Calculated properties

Task: estimate the r²SCAN result for Sr2YTaO6 (P21/c).
Answer: lattice thermal conductivity κ_a at 300 K from r2SCAN BTE calculations 3.02 W/m·K, r2SCAN lattice thermal conductivity κ_L in the b direction at 300 K from the phonon Boltzmann equation 3.03 W/m·K, phonon thermal conductivity along the c axis at 300 K from r2SCAN Boltzmann transport calculations 3.18 W/m·K, mean free path above which phonons carry half of the heat at 300 K (Boltzmann transport, r²SCAN) 25.9 nm, κ_L (avg., isotopically pure, 300 K, r2SCAN-BTE) 3.13 W/m·K and four-phonon contribution to the total scattering rate of heat-carrying phonons at 300 K (BTE, r2SCAN) 10.4 %

Task: estimate the r2SCAN+rVV10 result for zinc-blende InP (F-43m).
Answer: lattice thermal conductivity κ_a at 300 K from r2SCAN BTE calculations 71.14 W/m·K, r2SCAN lattice thermal conductivity κ_L in the b direction at 300 K from the phonon Boltzmann equation 71.14 W/m·K, phonon thermal conductivity along the c axis at 300 K from r2SCAN Boltzmann transport calculations 71.14 W/m·K, mean free path above which phonons carry half of the heat at 300 K (Boltzmann transport, r²SCAN) 753.4 nm, κ_L (avg., isotopically pure, 300 K, r2SCAN-BTE) 71.85 W/m·K and four-phonon contribution to the total scattering rate of heat-carrying phonons at 300 K (BTE, r2SCAN) 33.4 %
When InP (F-43m) is measured, the thermal conductivity is 68 W/(m K) (300 K, handbook value) and the thermal conductivity is 0.67 W/(cm K) (zincblende, 300 K, n-type, 7e15 to 2e17 cm-3, macrocrystalline).

Q: What does r2SCAN+rVV10 give for antifluorite Mg2Ge (Fm-3m)?
A: The lattice thermal conductivity κ_a at 300 K from r2SCAN BTE calculations is 10.44 W/m·K, the r2SCAN lattice thermal conductivity κ_L in the b direction at 300 K from the phonon Boltzmann equation is 10.44 W/m·K, the phonon thermal conductivity along the c axis at 300 K from r2SCAN Boltzmann transport calculations is 10.44 W/m·K, the mean free path above which phonons carry half of the heat at 300 K (Boltzmann transport, r²SCAN) is 15.0 nm, the κ_L (avg., isotopically pure, 300 K, r2SCAN-BTE) is 11.17 W/m·K and the four-phonon contribution to the total scattering rate of heat-carrying phonons at 300 K (BTE, r2SCAN) is 7.6 %.
As measured, it has a thermal conductivity of 9.3 W/(m K) (300 K) and a thermal conductivity of 6.6 W/(m K) (300 K).

Q: What does r²SCAN give for Ga2Al2GeO8 (C2/m)?
A: The lattice thermal conductivity κ_a at 300 K from r2SCAN BTE calculations is 13.54 W/m·K, the r2SCAN lattice thermal conductivity κ_L in the b direction at 300 K from the phonon Boltzmann equation is 35.31 W/m·K, the phonon thermal conductivity along the c axis at 300 K from r2SCAN Boltzmann transport calculations is 17.36 W/m·K, the mean free path above which phonons carry half of the heat at 300 K (Boltzmann transport, r²SCAN) is 78.9 nm, the κ_L (avg., isotopically pure, 300 K, r2SCAN-BTE) is 22.81 W/m·K and the four-phonon contribution to the total scattering rate of heat-carrying phonons at 300 K (BTE, r2SCAN) is 2.9 %.

Q: What does r²SCAN give for pseudobrookite ferric titanate (remark: without scattering by spins)?
A: The lattice thermal conductivity κ_a at 300 K from r2SCAN BTE calculations is 7.72 W/m·K, the r2SCAN lattice thermal conductivity κ_L in the b direction at 300 K from the phonon Boltzmann equation is 6.81 W/m·K, the phonon thermal conductivity along the c axis at 300 K from r2SCAN Boltzmann transport calculations is 8.96 W/m·K, the κ_L (avg., isotopically pure, 300 K, r2SCAN-BTE) is 7.84 W/m·K and the κ_L along the highest-κ direction at 300 K (r2SCAN, BTE) is 8.96 W/m·K.

Q: What does r²SCAN give for Ca2Zr3O8 (C2/m)?
A: The lattice thermal conductivity κ_a at 300 K from r2SCAN BTE calculations is 5.02 W/m·K, the r2SCAN lattice thermal conductivity κ_L in the b direction at 300 K from the phonon Boltzmann equation is 6.61 W/m·K, the phonon thermal conductivity along the c axis at 300 K from r2SCAN Boltzmann transport calculations is 7.72 W/m·K, the mean free path above which phonons carry half of the heat at 300 K (Boltzmann transport, r²SCAN) is 45.3 nm, the κ_L (avg., isotopically pure, 300 K, r2SCAN-BTE) is 6.42 W/m·K and the four-phonon contribution to the total scattering rate of heat-carrying phonons at 300 K (BTE, r2SCAN) is 4.2 %.

Q: What does r²SCAN give for monoclinic yttrium calcium oxyborate (No. 8)?
A: The lattice thermal conductivity κ_a at 300 K from r2SCAN BTE calculations is 1.68 W/m·K, the r2SCAN lattice thermal conductivity κ_L in the b direction at 300 K from the phonon Boltzmann equation is 1.59 W/m·K, the phonon thermal conductivity along the c axis at 300 K from r2SCAN Boltzmann transport calculations is 2.22 W/m·K, the mean free path above which phonons carry half of the heat at 300 K (Boltzmann transport, r²SCAN) is 4.8 nm, the κ_L (avg., isotopically pure, 300 K, r2SCAN-BTE) is 1.87 W/m·K and the four-phonon contribution to the total scattering rate of heat-carrying phonons at 300 K (BTE, r2SCAN) is 31.0 %.
Experimentally, Ca4YO(BO3)3 (Cm) has a thermal conductivity of 2.6 W/(m K) (single crystal, along X, 293 K, along dielectric axis X) and a thermal conductivity of 3.01 W/(m K) (single crystal, along Z, 293 K, along dielectric axis Z).

Task: estimate the r2SCAN+rVV10 result for Ga2SnTe (I-42d).
Answer: lattice thermal conductivity κ_a at 300 K from r2SCAN BTE calculations 9.71 W/m·K, r2SCAN lattice thermal conductivity κ_L in the b direction at 300 K from the phonon Boltzmann equation 9.71 W/m·K, phonon thermal conductivity along the c axis at 300 K from r2SCAN Boltzmann transport calculations 8.45 W/m·K, mean free path above which phonons carry half of the heat at 300 K (Boltzmann transport, r²SCAN) 142.1 nm, κ_L (avg., isotopically pure, 300 K, r2SCAN-BTE) 9.46 W/m·K and four-phonon contribution to the total scattering rate of heat-carrying phonons at 300 K (BTE, r2SCAN) 13.4 %

Task: estimate the r²SCAN result for monoclinic Zn₂Sn₃O₈ (No. 12).
Answer: lattice thermal conductivity κ_a at 300 K from r2SCAN BTE calculations 11.93 W/m·K, r2SCAN lattice thermal conductivity κ_L in the b direction at 300 K from the phonon Boltzmann equation 21.58 W/m·K, phonon thermal conductivity along the c axis at 300 K from r2SCAN Boltzmann transport calculations 24.00 W/m·K, mean free path above which phonons carry half of the heat at 300 K (Boltzmann transport, r²SCAN) 163.1 nm, κ_L (avg., isotopically pure, 300 K, r2SCAN-BTE) 19.14 W/m·K and four-phonon contribution to the total scattering rate of heat-carrying phonons at 300 K (BTE, r2SCAN) 5.2 %

Task: estimate the r²SCAN result for MgBeSi2P4 (I-4).
Answer: lattice thermal conductivity κ_a at 300 K from r2SCAN BTE calculations 35.91 W/m·K, r2SCAN lattice thermal conductivity κ_L in the b direction at 300 K from the phonon Boltzmann equation 35.91 W/m·K, phonon thermal conductivity along the c axis at 300 K from r2SCAN Boltzmann transport calculations 37.09 W/m·K, mean free path above which phonons carry half of the heat at 300 K (Boltzmann transport, r²SCAN) 205.3 nm, κ_L (avg., isotopically pure, 300 K, r2SCAN-BTE) 37.30 W/m·K and proportion of the scattering of heat-conducting phonons due to four-phonon processes at 300 K with the r²SCAN meta-GGA 6 %

Q: What does r²SCAN give for monoclinic Cu₂HgIn₂S₅ (No. 8) (remark: without scattering by electrons)?
A: The lattice thermal conductivity κ_a at 300 K from r2SCAN BTE calculations is 1.26 W/m·K, the r2SCAN lattice thermal conductivity κ_L in the b direction at 300 K from the phonon Boltzmann equation is 2.23 W/m·K, the phonon thermal conductivity along the c axis at 300 K from r2SCAN Boltzmann transport calculations is 1.15 W/m·K, the κ_L (avg., isotopically pure, 300 K, r2SCAN-BTE) is 1.55 W/m·K and the κ_L along the highest-κ direction at 300 K (r2SCAN, BTE) is 2.23 W/m·K.

Q: What does r²SCAN give for orthorhombic Mg₂TaN₃ (No. 36)?
A: The lattice thermal conductivity κ_a at 300 K from r2SCAN BTE calculations is 30.89 W/m·K, the r2SCAN lattice thermal conductivity κ_L in the b direction at 300 K from the phonon Boltzmann equation is 32.52 W/m·K, the phonon thermal conductivity along the c axis at 300 K from r2SCAN Boltzmann transport calculations is 38.45 W/m·K, the mean free path above which phonons carry half of the heat at 300 K (Boltzmann transport, r²SCAN) is 179.2 nm, the κ_L (avg., isotopically pure, 300 K, r2SCAN-BTE) is 34.71 W/m·K and the four-phonon contribution to the total scattering rate of heat-carrying phonons at 300 K (BTE, r2SCAN) is 2.2 %.

Q: What does r²SCAN give for CuTaO3 (C2/m)?
A: The lattice thermal conductivity κ_a at 300 K from r2SCAN BTE calculations is 3.58 W/m·K, the r2SCAN lattice thermal conductivity κ_L in the b direction at 300 K from the phonon Boltzmann equation is 2.56 W/m·K, the phonon thermal conductivity along the c axis at 300 K from r2SCAN Boltzmann transport calculations is 3.30 W/m·K, the mean free path above which phonons carry half of the heat at 300 K (Boltzmann transport, r²SCAN) is 45.0 nm, the κ_L (avg., isotopically pure, 300 K, r2SCAN-BTE) is 3.14 W/m·K and the four-phonon contribution to the total scattering rate of heat-carrying phonons at 300 K (BTE, r2SCAN) is 15.9 %.

Q: What does r²SCAN give for rhombohedral LuBiO₂ (No. 166) (remark: without scattering by electrons; metallic, and in good metals electrons carry most of the heat; the lattice part leaves out scattering by electrons, so may be too high)?
A: The lattice thermal conductivity κ_a at 300 K from r2SCAN BTE calculations is 7.39 W/m·K, the r2SCAN lattice thermal conductivity κ_L in the b direction at 300 K from the phonon Boltzmann equation is 7.39 W/m·K, the phonon thermal conductivity along the c axis at 300 K from r2SCAN Boltzmann transport calculations is 6.68 W/m·K, the κ_L (avg., isotopically pure, 300 K, r2SCAN-BTE) is 7.16 W/m·K and the κ_L along the highest-κ direction at 300 K (r2SCAN, BTE) is 7.39 W/m·K.

Q: What does r²SCAN give for vacancy-ordered double perovskite rubidium hexachloroplatinate?
A: The lattice thermal conductivity κ_a at 300 K from r2SCAN BTE calculations is 0.56 W/m·K, the r2SCAN lattice thermal conductivity κ_L in the b direction at 300 K from the phonon Boltzmann equation is 0.56 W/m·K, the phonon thermal conductivity along the c axis at 300 K from r2SCAN Boltzmann transport calculations is 0.56 W/m·K, the mean free path above which phonons carry half of the heat at 300 K (Boltzmann transport, r²SCAN) is 7.5 nm, the κ_L (avg., isotopically pure, 300 K, r2SCAN-BTE) is 0.57 W/m·K and the four-phonon contribution to the total scattering rate of heat-carrying phonons at 300 K (BTE, r2SCAN) is 37.7 %.

Task: estimate the r2SCAN+rVV10 result for orthorhombic barium digermanide (No. 62).
Answer: lattice thermal conductivity κ_a at 300 K from r2SCAN BTE calculations 1.03 W/m·K, r2SCAN lattice thermal conductivity κ_L in the b direction at 300 K from the phonon Boltzmann equation 1.31 W/m·K, phonon thermal conductivity along the c axis at 300 K from r2SCAN Boltzmann transport calculations 1.17 W/m·K, mean free path above which phonons carry half of the heat at 300 K (Boltzmann transport, r²SCAN) 24.9 nm, κ_L (avg., isotopically pure, 300 K, r2SCAN-BTE) 1.18 W/m·K and four-phonon contribution to the total scattering rate of heat-carrying phonons at 300 K (BTE, r2SCAN) 9.2 %

Q: What does r²SCAN give for orthorhombic Y₃GaSe₂ (No. 71) (remark: without scattering by electrons; metallic, and in good metals electrons carry most of the heat; the lattice part leaves out scattering by electrons, so may be too high)?
A: The lattice thermal conductivity κ_a at 300 K from r2SCAN BTE calculations is 17.97 W/m·K, the r2SCAN lattice thermal conductivity κ_L in the b direction at 300 K from the phonon Boltzmann equation is 25.06 W/m·K, the phonon thermal conductivity along the c axis at 300 K from r2SCAN Boltzmann transport calculations is 16.00 W/m·K, the κ_L (avg., isotopically pure, 300 K, r2SCAN-BTE) is 20.64 W/m·K and the κ_L along the highest-κ direction at 300 K (r2SCAN, BTE) is 25.06 W/m·K.

Q: What does r²SCAN give for monoclinic barium orthotitanate?
A: The lattice thermal conductivity κ_a at 300 K from r2SCAN BTE calculations is 1.12 W/m·K, the r2SCAN lattice thermal conductivity κ_L in the b direction at 300 K from the phonon Boltzmann equation is 1.55 W/m·K, the phonon thermal conductivity along the c axis at 300 K from r2SCAN Boltzmann transport calculations is 1.11 W/m·K, the mean free path above which phonons carry half of the heat at 300 K (Boltzmann transport, r²SCAN) is 13.0 nm, the κ_L (avg., isotopically pure, 300 K, r2SCAN-BTE) is 1.25 W/m·K and the four-phonon contribution to the total scattering rate of heat-carrying phonons at 300 K (BTE, r2SCAN) is 13.0 %.

Q: What does r²SCAN give for monoclinic FeAs₄ (No. 12)?
A: The lattice thermal conductivity κ_a at 300 K from r2SCAN BTE calculations is 26.01 W/m·K, the r2SCAN lattice thermal conductivity κ_L in the b direction at 300 K from the phonon Boltzmann equation is 28.94 W/m·K, the phonon thermal conductivity along the c axis at 300 K from r2SCAN Boltzmann transport calculations is 20.68 W/m·K, the mean free path above which phonons carry half of the heat at 300 K (Boltzmann transport, r²SCAN) is 68.0 nm, the κ_L (avg., isotopically pure, 300 K, r2SCAN-BTE) is 25.29 W/m·K and the four-phonon contribution to the total scattering rate of heat-carrying phonons at 300 K (BTE, r2SCAN) is 4.6 %.

Q: What does r²SCAN give for monoclinic Cu₂Ga₂Te₃S (No. 5)?
A: The lattice thermal conductivity κ_a at 300 K from r2SCAN BTE calculations is 7.42 W/m·K, the r2SCAN lattice thermal conductivity κ_L in the b direction at 300 K from the phonon Boltzmann equation is 6.96 W/m·K, the phonon thermal conductivity along the c axis at 300 K from r2SCAN Boltzmann transport calculations is 6.94 W/m·K, the mean free path above which phonons carry half of the heat at 300 K (Boltzmann transport, r²SCAN) is 115.5 nm, the κ_L (avg., isotopically pure, 300 K, r2SCAN-BTE) is 7.23 W/m·K and the four-phonon contribution to the total scattering rate of heat-carrying phonons at 300 K (BTE, r2SCAN) is 12.2 %.

Q: What does r²SCAN give for tetragonal BeZnSi₂As₄ (No. 82)?
A: The lattice thermal conductivity κ_a at 300 K from r2SCAN BTE calculations is 40.51 W/m·K, the r2SCAN lattice thermal conductivity κ_L in the b direction at 300 K from the phonon Boltzmann equation is 40.51 W/m·K, the phonon thermal conductivity along the c axis at 300 K from r2SCAN Boltzmann transport calculations is 36.37 W/m·K, the mean free path above which phonons carry half of the heat at 300 K (Boltzmann transport, r²SCAN) is 420.2 nm, the κ_L (avg., isotopically pure, 300 K, r2SCAN-BTE) is 40.94 W/m·K and the four-phonon contribution to the total scattering rate of heat-carrying phonons at 300 K (BTE, r2SCAN) is 8.0 %.

Task: estimate the r²SCAN result for orthorhombic Zr₃MoN₆ (No. 36).
Answer: lattice thermal conductivity κ_a at 300 K from r2SCAN BTE calculations 7.49 W/m·K, r2SCAN lattice thermal conductivity κ_L in the b direction at 300 K from the phonon Boltzmann equation 5.02 W/m·K, phonon thermal conductivity along the c axis at 300 K from r2SCAN Boltzmann transport calculations 7.84 W/m·K, mean free path above which phonons carry half of the heat at 300 K (Boltzmann transport, r²SCAN) 42.5 nm, κ_L (avg., isotopically pure, 300 K, r2SCAN-BTE) 6.86 W/m·K and four-phonon contribution to the total scattering rate of heat-carrying phonons at 300 K (BTE, r2SCAN) 3.0 %

Q: What does r²SCAN give for monoclinic PbTi₂O₆ (No. 12)?
A: The lattice thermal conductivity κ_a at 300 K from r2SCAN BTE calculations is 4.93 W/m·K, the r2SCAN lattice thermal conductivity κ_L in the b direction at 300 K from the phonon Boltzmann equation is 7.17 W/m·K, the phonon thermal conductivity along the c axis at 300 K from r2SCAN Boltzmann transport calculations is 5.17 W/m·K, the mean free path above which phonons carry half of the heat at 300 K (Boltzmann transport, r²SCAN) is 22.1 nm, the κ_L (avg., isotopically pure, 300 K, r2SCAN-BTE) is 5.73 W/m·K and the four-phonon contribution to the total scattering rate of heat-carrying phonons at 300 K (BTE, r2SCAN) is 6.0 %.

Q: What does r²SCAN give for HgGa4Sb4Te (R3m)?
A: The lattice thermal conductivity κ_a at 300 K from r2SCAN BTE calculations is 4.56 W/m·K, the r2SCAN lattice thermal conductivity κ_L in the b direction at 300 K from the phonon Boltzmann equation is 4.56 W/m·K, the phonon thermal conductivity along the c axis at 300 K from r2SCAN Boltzmann transport calculations is 1.14 W/m·K, the mean free path above which phonons carry half of the heat at 300 K (Boltzmann transport, r²SCAN) is 27.1 nm, the κ_L (avg., isotopically pure, 300 K, r2SCAN-BTE) is 3.47 W/m·K and the four-phonon contribution to the total scattering rate of heat-carrying phonons at 300 K (BTE, r2SCAN) is 21.2 %.